{"formula": "tetragonal IrIn6", "sg": "P4/mmm", "xc": "HSE06", "frequency of the lowest Γ-point optical mode (negative values denote imaginary frequencies) [cm^-1]": 30.91}
{"formula": "tetragonal Bi2O2Se", "sg": "I4/mmm", "case": "-3% biaxial strain in the (110) plane", "experiment": "unstrained Bi2O2Se (I4/mmm): thermal conductivity = 1 W/(m K) (polycrystal, 295 K, measured total); unstrained Bi2O2Se (I4/mmm): thermal conductivity = 1.74 W/(m K) (single crystal, in the basal plane, 300 K, frequency-domain thermoreflectance), thermal conductivity = 0.92 W/(m K) (single crystal, along c, 300 K, frequency-domain thermoreflectance)", "xc": "PBEsol", "frequency of the lowest Γ-point optical mode (negative values denote imaginary frequencies) [cm^-1]": 58.89, "isotropic average of the lattice thermal conductivity tensor at room temperature [W m⁻¹ K⁻¹]": 4.392, "lattice thermal conductivity κ_⊥ (normal to c) at room temperature [W m⁻¹ K⁻¹]": 5.387, "phonon thermal conductivity along the c-axis at room temperature [W m⁻¹ K⁻¹]": 2.402, "isotropic average of the lattice thermal conductivity tensor at room temperature in the absence of isotopic disorder [W m⁻¹ K⁻¹]": 4.453}
{"formula": "rhombohedral CaBi2S4", "sg": "R-3m", "xc": "r2SCAN+rVV10+SOC", "effective mass of electrons [m_0]": 0.31}
{"formula": "tetragonal CaAgPtGe2", "sg": "I-4m2", "xc": "optB86b-vdW", "formation energy from the elements [eV/atom]": -0.51}
{"formula": "orthorhombic AgSn", "sg": "Amm2", "xc": "MS-PBEl", "remark": "doubtful: it includes the strain energy of another functional's geometry", "formation energy from the elements [eV/atom]": 0.04}
{"formula": "tetragonal AgCdSeF", "sg": "P4/nmm", "xc": "SevenNet-0 (machine-learned potential)", "remark": "without LO-TO splitting", "ω_max(Γ) [cm^-1]": 264}
{"formula": "SrRhNiGa2", "sg": "I-4m2", "xc": "HSE06", "bulk modulus B [GPa]": 70}
{"formula": "cubic MgHfPtZn", "sg": "F-43m", "case": "+1.5% biaxial strain in the (001) plane, other dimensions held", "xc": "HSE06", "frequency of the lowest Γ-point optical mode (negative values denote imaginary frequencies) [cm^-1]": 82.61}
{"formula": "trigonal Mg3Pd4Al2", "sg": "P-3m1", "xc": "PBEsol", "formation energy from the elements [eV/atom]": -0.72}
{"formula": "bcc K", "case": "-2% biaxial strain in the (001) plane", "experiment": "unstrained K (Im-3m): resistivity = 6.29 μΩ cm (273 K, electrical conductivity)", "xc": "r2SCAN", "electron-phonon resistivity at 300 K [μΩ·cm]": 3.5}
{"formula": "monoclinic ordered LuInSe2.5S0.5", "sg": "Cm", "xc": "PET-OMAD-S+D3(BJ) (machine-learned potential)", "frequency of the lowest Γ-point optical mode (negative values denote imaginary frequencies) [cm^-1]": 26.01}
{"formula": "orthorhombic Ga2Al2PN3", "sg": "Pmm2", "xc": "PBEsol", "elastic-constant Debye temperature T_D [K]": 616.5}